Simulation summary

SnSi3CGe3 (#25), (001) in-plane biaxial strain of -2.4% / PET-OMAD-S (machine-learned potential) / elastic strain energy: 9.910 meV per atom / average in-plane normal stress (+ tensile, − compressive): -3.499 GPa
NbTiGe2Si2 (#22) / DFT (PBE) / formation energy from the elements: -0.45 eV atom⁻¹
CdZnTe2 (P3m1), -1% biaxial strain in the (0001) plane / GLLB-SC / hole effective mass mh* harmonically averaged over directions: 0.239 m_0
TiFeH2 (Cmmm) / DFT (PBE) / longest center-to-vertex distance in the H coordination polyhedron: 1.985 angstrom
Ta2O5 (Cmmm) / LAK (remark: doubtful: it includes the strain energy of another functional's geometry) / energy relative to the Pmm2 phase: -31.17 meV per atom
AgCoAl3 (#160) / DFT (PBE) / calculated band-gap energy: 0.00 eV
GeSi2N4 (#6) / DFT (PBEsol) / min. Si–1NN distance: 1.723 angstrom / longest center-to-vertex distance in the Si coordination polyhedron: 1.763 angstrom
Ir2N (P63/mmc) / rVV10 (remark: doubtful: it includes the strain energy of another functional's geometry) / formation energy from the elements: 0.95 eV atom⁻¹
zincblende HfC / DFT (PBEsol) / mean atomic volume: 15.6 Å3/atom
fluorite-type CoSi2, (001) in-plane biaxial strain of -2% / PW91 / density of states within about 0.2 eV of the Fermi energy: 0.352 states/eV per atom / mean Fermi velocity ⟨vF⟩: 7.279 10⁵ m/s / elastic strain energy: 6.689 meV per atom / average in-plane normal stress (+ tensile, − compressive): -4.141 GPa
Se (#51), (001) in-plane biaxial strain of -3% / r²SCAN+D3(BJ) / mean atomic volume: 23.0 Å3/atom; vs expt.: unstrained Se (P21/c): volume = 29.81 Å³/atom (299 K, diffraction)
Li2SnMoO6 (R-3), -1.5% biaxial strain in the (0001) plane / DFT (LDA) / lattice parameter a: 4.965 angstrom / c: 14.09 angstrom / crystal density: 5.377 g/cm³ / average nearest-neighbor distance ⟨dNN⟩: 1.911 angstrom / min. O–1NN distance: 1.897 angstrom / longest center-to-vertex distance in the O coordination polyhedron: 2.039 angstrom
Ag2I3 (#167) / PET-MAD-S 1.6 (machine-learned potential) / C44: 2.42 GPa
hcp La / DFT (r2SCAN) / density of states within about 0.2 eV of the Fermi energy: 1.911 states/eV per atom / mean Fermi velocity ⟨vF⟩: 3.551 10⁵ m/s
CdTl2SnSb4 (#8) / DFT (PBE) (remark: doubtful: it includes the strain energy of another functional's geometry) / formation energy from the elements: 0.08 eV atom⁻¹
2H-GaAs / DFT (PBE) / total energy with respect to the NiAs structure type: -342.1 meV per atom